When ZnBiI (space group Cmcm) is calculated with vdW-DF3-opt2 (remark: without LO-TO splitting), the top zone-centre optical mode is 183 cm⁻¹.

We ran DFT-HSE06 on HfO2 (space group C2/m) and found that its cell volume per atom is 14.6 Å3/atom. As measured, HfO2 (P21/c) has a volume of 11.53 Å³/atom (diffraction).

When zinc-blende AlAs (space group F-43m) (at 3 GPa) is calculated with DFT-PBEsol, the Voigt–Reuss–Hill shear modulus is 39.40 GPa, the Young's modulus (Voigt–Reuss–Hill average) is 102.3 GPa, the elastic modulus C11 is 119.2 GPa, the elastic modulus C12 is 67.56 GPa and the elastic modulus C44 is 52.31 GPa. As measured, AlAs (F-43m) at ambient pressure has a shear modulus of 42.4 GPa, a Young's modulus of 116 GPa and a C11 of 120.2 GPa. As measured, AlAs (zinc blende, F-43m) at ambient pressure has a C12 of 57.2 GPa (300 K) and a C44 of 57.2 GPa (300 K).

When CsKS (space group R-3m) is calculated with TASK (remark: doubtful), the harmonic mean of the directional hole effective masses is 3.710 m0.

We ran DFT-HSE06 on ordered Zr0.5Ti0.5N (space group R-3m) and found that its electronic density of states near the Fermi level (within about 0.2 eV) is 0.331 states/eV per atom and its average Fermi velocity is 8.034 10⁵ m/s.

When Zr2TaIn (space group P4/mmm) is calculated with DFT-HSE06, the θ_D from the mean sound velocity is 260.3 K.

When LaIn2 (space group Imma) is calculated with revTPSS (remark: doubtful: the average over energy may be far from the value at the Fermi level itself, and can even change the other way), the electronic density of states near the Fermi level (within about 0.4 eV) is 0.671 states/eV per atom.

When RuNi2Ge4 (space group R-3m) is calculated with DFT (LDA), the electronic density of states near the Fermi level (within about 0.2 eV) is 0.487 states/eV per atom.

When MgLaCd2 (space group Fm-3m) is calculated with DFT-PBEsol, the cell volume per atom is 24.6 Å3/atom.

We ran DFT-PBEsol on Sc2TiAlC (space group P4/mmm) and found that its frequency of the lowest Γ-point optical mode (negative values denote imaginary frequencies) is 189.6 cm⁻¹, its phonon-induced electrical resistivity parallel to the basal plane at 300 K is 34.14 μΩ-cm, its phonon resistivity ρ_ph parallel to c at T = 300 K is 25.90 μΩ-cm, its λ_ep is 0.224 and its electronic mean free path ℓ at 300 K is 7.085 nm.

We ran PBEsol+DMFT on MoVFeAl (space group P4mm) and found that its long-time d-shell moment in the paramagnet (maximum over sites) is 1.113 μB, its max. instantaneous d moment is 2.041 μB and its quasiparticle mass enhancement is 2.067.

When BaAg2TiF8 (space group P2/m) (-0.75% biaxial strain in the (100) plane) is calculated with r2SCAN+rVV10, the ΔE vs. the undeformed cell is 0.545 meV per atom and the average of the two in-plane principal stresses (tension taken as positive) is -0.767 GPa.

We ran PET-MAD-S 1.6 (machine-learned potential) on CsMgBeBr5 (space group P1) and found that its ΔH_f is -1.71 eV per atom.

We ran DFT-r2SCAN on Sc2Te3 (space group R-3c) (remark: without LO-TO splitting) and found that its top zone-centre optical mode is 262 cm⁻¹.

We ran PBEsol+D3(BJ) on SbF3 (space group Cmcm) and found that its cell volume per atom is 13.5 Å3/atom. In experiments on SbF3 (Ama2), the volume is 16.76 Å³/atom (diffraction).

We ran HLE16 on BiInO3 (space group Pnma) and found that its mean clamped-ion dielectric constant is 5.093 and its directionally averaged long-wavelength refractive index is 2.257.

When TaZrCGe (space group P-6m2) is calculated with MACE-MPA-0 (machine-learned potential), the Voigt–Reuss–Hill shear modulus is 88.45 GPa, the Young's modulus (Voigt–Reuss–Hill average) is 229.8 GPa, the elastic modulus C11 is 304.3 GPa, the elastic modulus C12 is 132.2 GPa, the elastic modulus C13 is 147.1 GPa and the elastic modulus C33 is 256.3 GPa.

When ZnIn2SnP4 (space group I-42m) is calculated with PBEsol+D3(BJ), the cell volume per atom is 23.1 Å3/atom.

When Heusler NbCo2Al (space group Fm-3m) (+4.5% shear strain between [001] and [110]) is calculated with DFT-PBEsol, the magnetization M is 0.50 μB/atom. In experiments on unstrained NbCo2Al (Fm-3m), the saturation moment per atom is 0.338 μB (at 4.2 or 5 K).

When ordered BiAl0.75Ga0.25O3 (space group P-1) is calculated with B3LYP, the cell volume per atom is 11.3 Å3/atom.

We ran DFT-r2SCAN on SrCa4CdS6 (space group C2/m) and found that its cell volume per atom is 23.4 Å3/atom.

When Zn2TiSnO6 (space group R3) is calculated with DFT-r2SCAN, the cell volume per atom is 10.9 Å3/atom.

We ran DFT-r2SCAN on Na2Cu2ZrO4 (space group C2/m) and found that its CBM effective mass is 0.68 m0.

We ran EAM (force field) on Ni5Al (space group Cmmm) (-4.5% strain along [001], no Poisson relaxation) and found that its ΔE vs. the undeformed cell is 13.21 meV per atom and its applied uniaxial stress (σ > 0 for tension) is -8.936 GPa.